Relaxed structures from a DFT study of Pd on Mo's site in MoS2 (P63/mmc)

They can include metastable forms and reference structures, such as a clean host or a free molecule. Learned potentials proposed many of the starting structures, and made any amorphous part.

A periodic cell (Mo17PdS36, charge -2), relaxed in HSE06 with forces of up to 0.23 eV/Å left:
54
Lattice="9.5196 0 0 4.7598 8.2442 0 0 0 12.4361" pbc="T T T"
S 4.766 0.886 1.515
S 1.704 0.879 1.588
S 7.824 0.909 1.589
S 3.18 3.674 1.579
S 6.328 3.689 1.574
S 9.485 3.688 1.553
S 4.762 6.449 1.59
S 7.968 6.387 1.555
S 11.075 6.363 1.579
Pd 9.512 1.233 3.111
Mo 3.276 1.845 3.11
Mo 6.232 1.861 3.11
Mo 11.114 4.548 3.109
Mo 4.755 4.603 3.108
Mo 7.902 4.6 3.107
Mo 6.456 7.307 3.109
Mo 9.515 7.312 3.109
Mo 12.599 7.308 3.108
S 1.705 0.877 4.634
S 7.823 0.909 4.628
S 3.182 3.675 4.64
S 6.329 3.69 4.641
S 4.762 6.447 4.628
S 11.075 6.362 4.637
S 4.763 0.883 4.704
S 9.486 3.684 4.66
S 7.968 6.385 4.662
S 3.175 1.831 7.793
S 6.346 1.831 7.792
S 9.52 1.831 7.789
S 4.758 4.581 7.788
S 7.934 4.576 7.787
S 11.104 4.576 7.787
S 6.346 7.324 7.791
S 9.52 7.325 7.791
S 12.692 7.326 7.791
Mo 1.589 0.916 9.327
Mo 4.763 0.917 9.329
Mo 7.937 0.917 9.327
Mo 3.174 3.666 9.327
Mo 6.349 3.667 9.327
Mo 9.522 3.665 9.327
Mo 4.762 6.413 9.327
Mo 7.936 6.409 9.327
Mo 11.109 6.408 9.328
S 3.173 1.83 10.864
S 6.348 1.83 10.864
S 9.521 1.829 10.865
S 4.759 4.579 10.865
S 7.933 4.575 10.867
S 11.103 4.575 10.867
S 6.347 7.324 10.863
S 9.52 7.322 10.864
S 12.692 7.325 10.864

A periodic cell (Mo17PdS36, net moment 2 μB), relaxed in HSE06 with forces of up to 0.15 eV/Å left:
54
Lattice="9.5196 0 0 4.7598 8.2442 0 0 0 12.4361" pbc="T T T"
S 1.743 0.83 1.475
S 4.764 0.886 1.522
S 7.793 0.865 1.478
S 3.142 3.684 1.598
S 6.367 3.695 1.6
S 4.761 6.409 1.554
S 7.979 6.366 1.557
S 11.068 6.364 1.571
S 9.501 3.623 1.696
Pd 9.524 1.35 2.907
Mo 3.233 1.822 3.079
Mo 6.274 1.835 3.08
Mo 4.75 4.594 3.107
Mo 6.418 7.31 3.06
Mo 9.519 7.322 3.11
Mo 12.634 7.321 3.066
Mo 7.927 4.63 3.185
Mo 11.085 4.611 3.174
S 7.921 0.964 4.547
S 1.627 0.922 4.559
S 3.174 3.658 4.646
S 4.761 6.455 4.6
S 4.762 0.901 4.655
S 6.329 3.667 4.652
S 7.932 6.47 4.675
S 11.115 6.457 4.658
S 9.495 3.869 4.79
S 3.174 1.841 7.777
S 6.348 1.841 7.777
S 9.521 1.84 7.777
S 4.76 4.592 7.776
S 7.932 4.589 7.776
S 11.108 4.589 7.775
S 6.346 7.339 7.778
S 9.521 7.337 7.777
S 12.694 7.339 7.776
Mo 1.591 0.929 9.313
Mo 4.764 0.928 9.311
Mo 7.938 0.929 9.313
Mo 3.177 3.678 9.31
Mo 6.35 3.678 9.311
Mo 9.524 3.677 9.308
Mo 4.764 6.425 9.311
Mo 7.937 6.423 9.31
Mo 11.111 6.423 9.31
S 3.176 1.843 10.844
S 6.346 1.843 10.844
S 9.521 1.843 10.847
S 4.76 4.589 10.845
S 7.935 4.588 10.844
S 11.106 4.588 10.845
S 6.349 7.334 10.844
S 9.521 7.335 10.843
S 12.693 7.335 10.844

A periodic cell (Mo17PdS36, charge -1, net moment 3 μB), relaxed in HSE06 with forces of up to 0.14 eV/Å left:
54
Lattice="9.5196 0 0 4.7598 8.2442 0 0 0 12.4361" pbc="T T T"
S 4.763 0.884 1.54
S 1.675 0.863 1.559
S 7.858 0.898 1.562
S 3.143 3.65 1.589
S 6.361 3.661 1.589
S 9.506 3.755 1.557
S 4.757 6.39 1.585
S 7.95 6.413 1.552
S 11.09 6.415 1.555
Pd 9.514 1.324 3.104
Mo 3.224 1.797 3.108
Mo 6.281 1.816 3.109
Mo 4.749 4.562 3.11
Mo 7.944 4.628 3.112
Mo 11.074 4.624 3.111
Mo 6.4 7.27 3.109
Mo 9.518 7.321 3.109
Mo 12.643 7.284 3.108
S 3.143 3.649 4.63
S 6.361 3.66 4.631
S 4.756 6.391 4.633
S 1.67 0.866 4.654
S 4.761 0.884 4.677
S 7.861 0.901 4.65
S 9.507 3.761 4.67
S 7.95 6.415 4.668
S 11.092 6.418 4.663
S 3.174 1.828 7.792
S 6.346 1.828 7.793
S 9.52 1.829 7.791
S 4.759 4.576 7.79
S 7.934 4.575 7.789
S 11.103 4.575 7.788
S 6.345 7.322 7.793
S 9.519 7.324 7.792
S 12.693 7.324 7.791
Mo 1.589 0.915 9.327
Mo 4.763 0.914 9.328
Mo 7.938 0.916 9.327
Mo 3.175 3.664 9.327
Mo 6.349 3.663 9.327
Mo 9.522 3.664 9.327
Mo 4.762 6.41 9.328
Mo 7.936 6.408 9.327
Mo 11.109 6.409 9.326
S 3.173 1.829 10.862
S 6.347 1.828 10.864
S 9.52 1.829 10.863
S 4.759 4.575 10.864
S 7.934 4.574 10.864
S 11.104 4.576 10.865
S 6.346 7.322 10.861
S 9.52 7.322 10.862
S 12.692 7.323 10.862

A periodic cell (Mo17PdS36, charge -1, net moment 1 μB), relaxed in HSE06:
54
Lattice="9.5196 0 0 4.7598 8.2442 0 0 0 12.4361" pbc="T T T"
S 4.777 0.886 1.536
S 7.965 6.386 1.548
S 1.725 0.836 1.552
S 7.863 0.919 1.587
S 3.141 3.659 1.591
S 6.314 3.685 1.575
S 9.495 3.716 1.57
S 4.756 6.432 1.591
S 11.085 6.392 1.569
Pd 9.564 1.255 3.102
Mo 3.249 1.805 3.108
Mo 6.261 1.869 3.109
Mo 4.734 4.587 3.109
Mo 7.88 4.595 3.113
Mo 11.056 4.594 3.114
Mo 6.452 7.289 3.107
Mo 9.52 7.308 3.11
Mo 12.616 7.318 3.107
S 7.869 0.923 4.623
S 3.143 3.657 4.63
S 6.312 3.684 4.647
S 4.756 6.434 4.625
S 1.72 0.84 4.659
S 4.775 0.885 4.681
S 9.496 3.726 4.662
S 7.963 6.39 4.672
S 11.088 6.396 4.65
S 3.173 1.83 7.793
S 6.345 1.83 7.793
S 9.519 1.83 7.79
S 4.757 4.579 7.791
S 7.932 4.576 7.791
S 11.104 4.576 7.789
S 6.345 7.324 7.793
S 9.52 7.324 7.793
S 12.691 7.325 7.791
Mo 1.589 0.916 9.327
Mo 4.762 0.916 9.328
Mo 7.936 0.917 9.327
Mo 3.174 3.665 9.326
Mo 6.348 3.666 9.327
Mo 9.522 3.665 9.326
Mo 4.76 6.413 9.327
Mo 7.935 6.41 9.327
Mo 11.109 6.41 9.327
S 3.172 1.83 10.861
S 6.346 1.829 10.862
S 9.519 1.829 10.863
S 4.757 4.578 10.862
S 7.932 4.575 10.863
S 11.104 4.575 10.864
S 6.345 7.324 10.861
S 9.52 7.322 10.861
S 12.691 7.325 10.863

A periodic cell (Mo17PdS36, charge +1, net moment 1 μB), relaxed in DD-RSH-CAM with forces of up to 0.12 eV/Å left:
54
Lattice="9.5196 0 0 4.7598 8.2442 0 0 0 12.4361" pbc="T T T"
S 1.78 0.779 1.44
S 4.786 0.897 1.545
S 7.846 0.897 1.495
S 4.748 6.394 1.549
S 3.107 3.664 1.6
S 6.334 3.698 1.598
S 7.983 6.356 1.555
S 11.083 6.379 1.575
S 9.485 3.642 1.693
Pd 9.615 1.401 2.894
Mo 3.193 1.789 3.08
Mo 6.301 1.863 3.09
Mo 4.722 4.583 3.11
Mo 6.412 7.29 3.053
Mo 9.531 7.323 3.112
Mo 12.657 7.336 3.071
Mo 7.898 4.627 3.194
Mo 11.035 4.611 3.176
S 7.98 1.004 4.539
S 1.657 0.869 4.582
S 4.771 0.909 4.638
S 3.134 3.641 4.648
S 4.755 6.445 4.605
S 6.296 3.674 4.67
S 7.929 6.469 4.681
S 11.128 6.471 4.656
S 9.48 3.9 4.801
S 3.172 1.838 7.776
S 6.346 1.839 7.776
S 9.52 1.839 7.777
S 4.757 4.589 7.775
S 7.93 4.588 7.777
S 11.105 4.589 7.775
S 6.345 7.337 7.777
S 9.52 7.337 7.776
S 12.693 7.339 7.775
Mo 1.59 0.928 9.312
Mo 4.763 0.927 9.309
Mo 7.937 0.928 9.31
Mo 3.175 3.676 9.308
Mo 6.348 3.676 9.309
Mo 9.523 3.677 9.306
Mo 4.762 6.424 9.309
Mo 7.936 6.423 9.308
Mo 11.11 6.424 9.308
S 3.175 1.842 10.841
S 6.345 1.841 10.841
S 9.52 1.842 10.844
S 4.757 4.588 10.842
S 7.933 4.587 10.841
S 11.103 4.588 10.841
S 6.347 7.332 10.841
S 9.52 7.334 10.841
S 12.69 7.335 10.841

A periodic cell (Mo17PdS36), relaxed in DD-RSH-CAM with forces of up to 0.14 eV/Å left:
54
Lattice="9.5196 0 0 4.7598 8.2442 0 0 0 12.4361" pbc="T T T"
S 1.815 0.764 1.431
S 4.803 0.904 1.548
S 7.871 0.929 1.521
S 3.093 3.663 1.603
S 6.298 3.714 1.584
S 7.991 6.342 1.555
S 4.741 6.413 1.56
S 11.087 6.383 1.576
S 9.473 3.617 1.71
Pd 9.662 1.355 2.915
Mo 3.202 1.787 3.079
Mo 6.295 1.909 3.095
Mo 4.704 4.595 3.11
Mo 6.438 7.283 3.054
Mo 9.535 7.318 3.109
Mo 12.648 7.349 3.077
Mo 7.851 4.602 3.179
Mo 11.014 4.611 3.175
S 8.002 1.036 4.524
S 1.699 0.837 4.596
S 4.783 0.912 4.635
S 3.121 3.637 4.64
S 4.753 6.46 4.599
S 6.263 3.692 4.675
S 7.937 6.445 4.674
S 11.123 6.468 4.655
S 9.468 3.863 4.777
S 3.172 1.839 7.775
S 6.346 1.841 7.775
S 9.52 1.84 7.776
S 4.755 4.591 7.774
S 7.929 4.589 7.775
S 11.104 4.59 7.772
S 6.344 7.337 7.777
S 9.52 7.337 7.775
S 12.691 7.34 7.774
Mo 1.59 0.928 9.311
Mo 4.763 0.928 9.308
Mo 7.936 0.93 9.31
Mo 3.173 3.678 9.307
Mo 6.347 3.678 9.309
Mo 9.522 3.677 9.306
Mo 4.76 6.425 9.309
Mo 7.936 6.422 9.308
Mo 11.109 6.424 9.308
S 3.175 1.843 10.841
S 6.345 1.843 10.841
S 9.519 1.842 10.844
S 4.755 4.589 10.842
S 7.933 4.587 10.842
S 11.102 4.588 10.843
S 6.345 7.332 10.841
S 9.519 7.335 10.841
S 12.689 7.337 10.843

A periodic cell (Mo17PdS36, charge -1, net moment 1 μB), relaxed in DD-RSH-CAM with forces of up to 0.19 eV/Å left:
54
Lattice="9.5196 0 0 4.7598 8.2442 0 0 0 12.4361" pbc="T T T"
S 1.778 0.814 1.466
S 4.784 0.892 1.519
S 7.811 0.899 1.504
S 3.13 3.684 1.599
S 6.331 3.715 1.59
S 4.756 6.429 1.564
S 7.987 6.353 1.56
S 11.073 6.366 1.575
S 9.493 3.595 1.707
Pd 9.568 1.298 2.928
Mo 3.248 1.819 3.078
Mo 6.261 1.883 3.087
Mo 4.733 4.607 3.108
Mo 6.444 7.305 3.063
Mo 9.526 7.318 3.109
Mo 12.625 7.332 3.074
Mo 7.885 4.608 3.176
Mo 11.062 4.603 3.169
S 7.938 0.999 4.534
S 1.665 0.899 4.571
S 3.159 3.658 4.638
S 4.76 6.472 4.598
S 4.773 0.902 4.662
S 6.294 3.691 4.66
S 7.942 6.448 4.671
S 11.111 6.448 4.655
S 9.487 3.822 4.774
S 3.173 1.842 7.776
S 6.347 1.843 7.776
S 9.521 1.841 7.775
S 4.758 4.594 7.774
S 7.933 4.589 7.772
S 11.106 4.59 7.771
S 6.345 7.339 7.776
S 9.521 7.338 7.774
S 12.693 7.341 7.774
Mo 1.591 0.929 9.312
Mo 4.764 0.929 9.31
Mo 7.938 0.93 9.311
Mo 3.175 3.679 9.309
Mo 6.349 3.679 9.309
Mo 9.523 3.678 9.307
Mo 4.762 6.426 9.31
Mo 7.937 6.423 9.308
Mo 11.11 6.423 9.309
S 3.175 1.844 10.843
S 6.346 1.844 10.844
S 9.521 1.843 10.846
S 4.758 4.591 10.844
S 7.935 4.588 10.844
S 11.104 4.588 10.845
S 6.348 7.334 10.843
S 9.521 7.335 10.842
S 12.691 7.337 10.844

A periodic cell (Mo17PdS36, charge -2), relaxed in DD-RSH-CAM:
54
Lattice="9.5196 0 0 4.7598 8.2442 0 0 0 12.4361" pbc="T T T"
S 4.765 0.884 1.514
S 1.707 0.878 1.582
S 7.827 0.912 1.585
S 3.172 3.672 1.583
S 6.332 3.684 1.579
S 9.488 3.692 1.56
S 4.761 6.445 1.592
S 7.968 6.39 1.554
S 11.078 6.368 1.576
Pd 9.519 1.242 3.106
Mo 3.273 1.834 3.109
Mo 6.231 1.853 3.11
Mo 4.753 4.6 3.108
Mo 7.903 4.601 3.109
Mo 11.105 4.562 3.111
Mo 6.454 7.298 3.109
Mo 9.513 7.311 3.109
Mo 12.605 7.303 3.108
S 1.704 0.879 4.635
S 7.829 0.915 4.628
S 3.174 3.673 4.637
S 6.332 3.685 4.638
S 4.762 6.445 4.625
S 11.079 6.37 4.642
S 4.761 0.88 4.705
S 9.49 3.693 4.661
S 7.967 6.389 4.664
S 3.175 1.831 7.793
S 6.346 1.831 7.793
S 9.519 1.83 7.789
S 4.758 4.581 7.789
S 7.935 4.576 7.788
S 11.103 4.575 7.788
S 6.345 7.324 7.792
S 9.521 7.326 7.792
S 12.691 7.326 7.791
Mo 1.59 0.916 9.327
Mo 4.763 0.917 9.329
Mo 7.937 0.917 9.328
Mo 3.174 3.666 9.327
Mo 6.349 3.667 9.327
Mo 9.522 3.665 9.327
Mo 4.762 6.413 9.328
Mo 7.936 6.409 9.326
Mo 11.109 6.408 9.328
S 3.172 1.83 10.863
S 6.348 1.83 10.864
S 9.52 1.829 10.864
S 4.759 4.579 10.864
S 7.934 4.575 10.866
S 11.102 4.574 10.867
S 6.347 7.324 10.862
S 9.52 7.321 10.863
S 12.691 7.325 10.864

A periodic cell (Mo17PdS36, charge -3, net moment 1 μB), relaxed in DD-RSH-CAM with forces of up to 0.17 eV/Å left:
54
Lattice="9.5196 0 0 4.7598 8.2442 0 0 0 12.4361" pbc="T T T"
S 4.764 0.876 1.513
S 9.49 3.707 1.55
S 1.701 0.876 1.587
S 7.831 0.908 1.59
S 3.172 3.662 1.584
S 6.334 3.673 1.578
S 4.762 6.433 1.594
S 7.965 6.389 1.554
S 11.082 6.37 1.575
Pd 9.517 1.237 3.118
Mo 3.274 1.821 3.111
Mo 6.23 1.842 3.111
Mo 4.756 4.591 3.108
Mo 7.907 4.598 3.104
Mo 11.099 4.561 3.106
Mo 6.452 7.291 3.111
Mo 9.516 7.307 3.108
Mo 12.608 7.298 3.109
S 1.705 0.871 4.64
S 7.824 0.903 4.635
S 3.171 3.663 4.633
S 6.337 3.675 4.637
S 4.762 6.43 4.626
S 11.081 6.366 4.64
S 4.762 0.872 4.707
S 9.492 3.693 4.652
S 7.967 6.383 4.662
S 3.177 1.827 7.803
S 6.342 1.825 7.8
S 9.522 1.826 7.802
S 4.76 4.574 7.801
S 7.936 4.569 7.8
S 11.099 4.566 7.794
S 6.341 7.314 7.799
S 9.521 7.321 7.805
S 12.693 7.319 7.803
Mo 1.595 0.908 9.327
Mo 4.763 0.914 9.328
Mo 7.936 0.919 9.327
Mo 3.174 3.667 9.328
Mo 6.354 3.662 9.328
Mo 9.523 3.659 9.327
Mo 4.763 6.403 9.328
Mo 7.932 6.402 9.327
Mo 11.112 6.394 9.327
S 9.521 7.318 10.849
S 3.175 1.825 10.852
S 6.342 1.824 10.856
S 9.523 1.824 10.852
S 4.76 4.573 10.853
S 7.936 4.568 10.855
S 11.1 4.566 10.861
S 6.342 7.314 10.856
S 12.693 7.319 10.851

A periodic cell (Mo17PdS36, charge -1, net moment 1 μB), relaxed in DD-RSH-CAM:
54
Lattice="9.5196 0 0 4.7598 8.2442 0 0 0 12.4361" pbc="T T T"
S 1.747 0.817 1.511
S 4.78 0.88 1.526
S 7.84 0.906 1.545
S 3.13 3.659 1.594
S 6.317 3.691 1.58
S 9.488 3.652 1.628
S 4.752 6.42 1.576
S 7.973 6.362 1.55
S 11.079 6.371 1.57
Pd 9.566 1.267 3.02
Mo 3.246 1.8 3.092
Mo 6.261 1.867 3.096
Mo 4.728 4.586 3.106
Mo 7.876 4.595 3.139
Mo 11.054 4.588 3.136
Mo 6.443 7.284 3.084
Mo 9.521 7.302 3.106
Mo 12.621 7.316 3.089
S 1.694 0.856 4.617
S 7.899 0.953 4.581
S 3.144 3.647 4.631
S 6.3 3.678 4.65
S 4.753 6.441 4.61
S 11.097 6.411 4.648
S 4.775 0.883 4.669
S 9.485 3.763 4.713
S 7.952 6.408 4.669
S 3.176 1.829 7.785
S 6.349 1.831 7.785
S 9.522 1.829 7.783
S 4.76 4.58 7.783
S 7.934 4.577 7.782
S 11.106 4.577 7.78
S 6.347 7.324 7.785
S 9.523 7.325 7.784
S 12.694 7.327 7.783
Mo 1.592 0.916 9.319
Mo 4.766 0.917 9.319
Mo 7.939 0.918 9.319
Mo 3.177 3.666 9.317
Mo 6.351 3.667 9.318
Mo 9.525 3.665 9.317
Mo 4.764 6.413 9.318
Mo 7.939 6.41 9.317
Mo 11.112 6.41 9.318
S 3.176 1.83 10.852
S 6.349 1.831 10.853
S 9.523 1.83 10.854
S 4.759 4.578 10.853
S 7.936 4.575 10.853
S 11.106 4.575 10.854
S 6.349 7.322 10.851
S 9.523 7.323 10.851
S 12.693 7.325 10.853

A periodic cell (Mo17PdS36, charge +2), relaxed in DD-RSH-CAM:
54
Lattice="9.5196 0 0 4.7598 8.2442 0 0 0 12.4361" pbc="T T T"
S 7.95 6.434 1.495
S 11.083 6.417 1.549
S 1.654 0.83 1.585
S 4.773 0.902 1.56
S 3.138 3.641 1.582
S 6.327 3.652 1.575
S 9.474 3.759 1.587
S 4.753 6.39 1.563
S 7.991 0.931 1.658
Mo 3.199 1.784 3.11
Mo 6.292 1.84 3.127
Pd 9.734 1.948 3.114
Mo 4.734 4.564 3.109
Mo 11.076 4.628 3.109
Mo 7.839 4.689 3.103
Mo 6.394 7.189 3.112
Mo 9.504 7.32 3.108
Mo 12.675 7.272 3.091
S 1.645 0.831 4.632
S 7.979 0.959 4.56
S 3.135 3.647 4.637
S 9.48 3.776 4.638
S 4.74 6.399 4.642
S 4.754 0.894 4.669
S 6.327 3.669 4.653
S 7.958 6.417 4.721
S 11.098 6.431 4.658
S 3.169 1.83 7.795
S 6.348 1.826 7.792
S 9.515 1.83 7.797
S 4.753 4.579 7.798
S 7.927 4.579 7.798
S 11.106 4.581 7.796
S 6.341 7.326 7.8
S 9.52 7.328 7.798
S 12.688 7.33 7.796
Mo 1.587 0.921 9.328
Mo 4.764 0.919 9.325
Mo 7.933 0.918 9.328
Mo 3.173 3.665 9.328
Mo 6.347 3.664 9.326
Mo 9.523 3.666 9.326
Mo 4.758 6.416 9.33
Mo 7.935 6.416 9.328
Mo 11.11 6.417 9.331
S 3.173 1.83 10.859
S 6.345 1.828 10.86
S 9.516 1.831 10.858
S 4.755 4.575 10.858
S 7.93 4.577 10.856
S 11.102 4.577 10.859
S 6.342 7.326 10.858
S 9.52 7.329 10.858
S 12.687 7.333 10.865

A periodic cell (Mo17PdS36, charge +2), relaxed in DD-RSH-CAM with forces of up to 0.26 eV/Å left:
54
Lattice="9.5196 0 0 4.7598 8.2442 0 0 0 12.4361" pbc="T T T"
S 7.943 6.421 1.531
S 1.634 0.84 1.575
S 4.767 0.902 1.565
S 7.927 0.906 1.597
S 3.143 3.645 1.585
S 6.329 3.654 1.575
S 9.486 3.764 1.565
S 4.742 6.387 1.572
S 11.093 6.427 1.559
Mo 3.197 1.785 3.11
Mo 6.313 1.827 3.111
Pd 9.853 2.019 3.12
Mo 4.74 4.56 3.111
Mo 7.876 4.65 3.11
Mo 11.074 4.631 3.11
Mo 6.37 7.232 3.108
Mo 9.511 7.325 3.11
Mo 12.671 7.284 3.106
S 1.642 0.841 4.649
S 7.951 0.921 4.592
S 3.142 3.649 4.636
S 6.331 3.655 4.645
S 4.74 6.389 4.646
S 4.767 0.905 4.655
S 9.491 3.773 4.659
S 7.94 6.423 4.69
S 11.094 6.43 4.659
S 3.169 1.829 7.8
S 6.343 1.827 7.8
S 9.514 1.829 7.801
S 4.753 4.576 7.801
S 7.926 4.577 7.801
S 11.1 4.579 7.8
S 6.339 7.323 7.803
S 9.514 7.326 7.801
S 12.687 7.328 7.8
Mo 1.585 0.919 9.328
Mo 4.762 0.918 9.327
Mo 7.933 0.918 9.328
Mo 3.172 3.665 9.328
Mo 6.345 3.665 9.327
Mo 9.52 3.667 9.327
Mo 4.758 6.414 9.329
Mo 7.933 6.413 9.327
Mo 11.107 6.415 9.328
S 3.168 1.828 10.854
S 6.342 1.829 10.856
S 9.514 1.83 10.854
S 4.753 4.575 10.854
S 7.926 4.577 10.854
S 11.101 4.578 10.854
S 6.34 7.324 10.854
S 9.514 7.325 10.854
S 12.687 7.327 10.857

A periodic cell (Mo17PdS36, charge -2), relaxed in DD-RSH-CAM:
54
Lattice="9.5196 0 0 4.7598 8.2442 0 0 0 12.4361" pbc="T T T"
S 4.787 0.88 1.515
S 1.714 0.848 1.557
S 7.87 0.934 1.586
S 3.117 3.638 1.603
S 6.323 3.679 1.581
S 9.507 3.741 1.557
S 4.751 6.411 1.595
S 7.963 6.393 1.555
S 11.092 6.428 1.55
Pd 9.554 1.263 3.113
Mo 3.268 1.759 3.109
Mo 6.251 1.852 3.111
Mo 4.728 4.573 3.108
Mo 7.896 4.601 3.107
Mo 11.04 4.649 3.107
Mo 6.434 7.258 3.111
Mo 9.529 7.322 3.109
Mo 12.629 7.303 3.109
S 7.867 0.932 4.634
S 3.115 3.639 4.613
S 6.323 3.681 4.636
S 4.75 6.41 4.624
S 1.714 0.847 4.662
S 4.783 0.878 4.704
S 9.509 3.734 4.655
S 7.965 6.391 4.663
S 11.092 6.425 4.666
S 3.174 1.83 7.792
S 6.346 1.83 7.793
S 9.519 1.831 7.789
S 4.757 4.578 7.789
S 7.934 4.575 7.788
S 11.102 4.576 7.787
S 6.344 7.322 7.792
S 9.519 7.325 7.792
S 12.692 7.326 7.791
Mo 1.589 0.916 9.326
Mo 4.763 0.916 9.328
Mo 7.937 0.917 9.327
Mo 3.173 3.665 9.326
Mo 6.348 3.666 9.327
Mo 9.521 3.665 9.328
Mo 4.761 6.411 9.327
Mo 7.935 6.408 9.327
Mo 11.108 6.41 9.327
S 3.172 1.829 10.863
S 6.347 1.83 10.863
S 9.52 1.829 10.865
S 4.756 4.577 10.864
S 7.933 4.575 10.866
S 11.103 4.576 10.866
S 6.345 7.323 10.862
S 9.52 7.322 10.862
S 12.691 7.325 10.863

A periodic cell (Mo17PdS36, net moment 2 μB), relaxed in DD-RSH-CAM with forces of up to 0.17 eV/Å left:
54
Lattice="9.5196 0 0 4.7598 8.2442 0 0 0 12.4361" pbc="T T T"
S 1.744 0.83 1.476
S 4.764 0.886 1.522
S 7.793 0.866 1.479
S 3.142 3.684 1.598
S 6.367 3.696 1.601
S 4.761 6.409 1.553
S 7.978 6.367 1.557
S 11.069 6.364 1.572
S 9.501 3.629 1.691
Pd 9.524 1.351 2.909
Mo 3.232 1.822 3.078
Mo 6.274 1.836 3.08
Mo 4.75 4.593 3.106
Mo 6.417 7.309 3.061
Mo 9.519 7.322 3.11
Mo 12.636 7.32 3.067
Mo 7.927 4.631 3.185
Mo 11.084 4.61 3.174
S 7.919 0.964 4.548
S 1.63 0.92 4.56
S 3.174 3.658 4.645
S 4.761 6.454 4.601
S 4.762 0.901 4.655
S 6.329 3.667 4.652
S 7.933 6.47 4.675
S 11.115 6.457 4.658
S 9.494 3.869 4.791
S 3.173 1.84 7.777
S 6.348 1.84 7.777
S 9.521 1.84 7.778
S 4.76 4.591 7.776
S 7.932 4.589 7.776
S 11.108 4.589 7.775
S 6.346 7.339 7.778
S 9.521 7.337 7.777
S 12.694 7.339 7.777
Mo 1.591 0.929 9.313
Mo 4.765 0.928 9.311
Mo 7.938 0.929 9.313
Mo 3.177 3.678 9.31
Mo 6.35 3.678 9.311
Mo 9.524 3.677 9.308
Mo 4.764 6.425 9.311
Mo 7.938 6.423 9.309
Mo 11.111 6.423 9.31
S 3.176 1.843 10.843
S 6.346 1.842 10.844
S 9.521 1.843 10.846
S 4.76 4.589 10.845
S 7.935 4.587 10.844
S 11.105 4.588 10.844
S 6.349 7.334 10.844
S 9.521 7.334 10.842
S 12.692 7.335 10.844

A periodic cell (Mo17PdS36, charge -1, net moment 3 μB), relaxed in DD-RSH-CAM:
54
Lattice="9.5196 0 0 4.7598 8.2442 0 0 0 12.4361" pbc="T T T"
S 4.762 0.884 1.542
S 1.674 0.863 1.558
S 7.855 0.896 1.562
S 3.142 3.647 1.594
S 6.363 3.66 1.594
S 9.509 3.763 1.553
S 4.755 6.392 1.586
S 7.95 6.415 1.554
S 11.091 6.418 1.557
Pd 9.511 1.318 3.104
Mo 3.224 1.79 3.108
Mo 6.28 1.808 3.109
Mo 4.749 4.562 3.11
Mo 7.952 4.63 3.112
Mo 11.071 4.63 3.111
Mo 6.401 7.268 3.109
Mo 9.519 7.32 3.109
Mo 12.643 7.284 3.108
S 3.142 3.646 4.625
S 6.362 3.658 4.625
S 4.755 6.393 4.632
S 1.67 0.866 4.655
S 4.761 0.883 4.675
S 7.858 0.898 4.651
S 9.509 3.769 4.674
S 7.95 6.417 4.666
S 11.093 6.42 4.662
S 3.173 1.828 7.793
S 6.346 1.828 7.794
S 9.52 1.829 7.791
S 4.759 4.576 7.792
S 7.933 4.575 7.791
S 11.104 4.575 7.79
S 6.345 7.323 7.793
S 9.519 7.324 7.794
S 12.693 7.324 7.792
Mo 1.589 0.915 9.327
Mo 4.763 0.915 9.328
Mo 7.938 0.916 9.327
Mo 3.175 3.664 9.327
Mo 6.35 3.664 9.327
Mo 9.522 3.664 9.327
Mo 4.763 6.41 9.327
Mo 7.936 6.409 9.327
Mo 11.11 6.409 9.326
S 3.173 1.828 10.861
S 6.347 1.828 10.862
S 9.52 1.829 10.863
S 4.759 4.575 10.862
S 7.933 4.575 10.863
S 11.105 4.575 10.863
S 6.346 7.322 10.861
S 9.52 7.322 10.86
S 12.692 7.323 10.861

A periodic cell (Mo17PdS36, charge -1, net moment 1 μB), relaxed in DD-RSH-CAM:
54
Lattice="9.5196 0 0 4.7598 8.2442 0 0 0 12.4361" pbc="T T T"
S 4.774 0.885 1.538
S 7.963 6.39 1.548
S 1.722 0.839 1.553
S 7.861 0.915 1.584
S 3.144 3.66 1.59
S 6.319 3.682 1.576
S 9.496 3.722 1.568
S 4.757 6.429 1.591
S 11.086 6.391 1.57
Pd 9.558 1.259 3.102
Mo 3.246 1.809 3.108
Mo 6.262 1.863 3.109
Mo 4.737 4.586 3.109
Mo 7.887 4.601 3.113
Mo 11.059 4.593 3.114
Mo 6.449 7.29 3.108
Mo 9.518 7.307 3.11
Mo 12.618 7.315 3.107
S 7.866 0.918 4.626
S 3.147 3.659 4.631
S 6.317 3.681 4.646
S 4.757 6.431 4.626
S 11.088 6.395 4.649
S 1.717 0.842 4.659
S 4.772 0.884 4.68
S 9.496 3.731 4.663
S 7.961 6.394 4.673
S 3.173 1.829 7.793
S 6.345 1.83 7.793
S 9.519 1.83 7.79
S 4.757 4.579 7.791
S 7.932 4.576 7.791
S 11.103 4.576 7.789
S 6.344 7.323 7.794
S 9.52 7.324 7.793
S 12.691 7.325 7.791
Mo 1.589 0.916 9.327
Mo 4.763 0.916 9.328
Mo 7.936 0.917 9.327
Mo 3.174 3.665 9.326
Mo 6.348 3.666 9.327
Mo 9.522 3.665 9.326
Mo 4.761 6.413 9.327
Mo 7.935 6.41 9.327
Mo 11.109 6.41 9.327
S 3.172 1.829 10.861
S 6.346 1.829 10.861
S 9.519 1.829 10.863
S 4.757 4.578 10.862
S 7.933 4.575 10.863
S 11.104 4.575 10.864
S 6.345 7.324 10.861
S 9.52 7.322 10.861
S 12.69 7.325 10.862
